DFT results

| compound | symmetry | case | theory | volume [Å³/atom] | measured |
|---|---|---|---|---|---|
| ScRbO2 | P63/mmc | under 6 GPa | PBEsol | 13.6 | ScRbO2 (P63/mmc) at ambient pressure: volume = 14.63 Å³/atom (diffraction) |
| SnAu2Zn | Fm-3m | - | HISS+SOC | 18.6 | - |
| TiTaSi | P-62m | - | BLYP | 16.4 | - |
| Ca3Al2Se6 | R3 | - | BLYP | 31.3 | - |
| Mo3W4 | R3m | - | r²SCAN+D3(BJ)-ATM+SOC | 15.7 | - |
| ZnAgMg | Imma | - | HSE06 | 17.9 | - |
| Ag5BrI4 | I4/mmm | -2% biaxial strain in the (110) plane | r²SCAN+D4 | 26.8 | - |
| Cu3SbTe2S2 | Cmm2 | - | r²SCAN | 23.5 | - |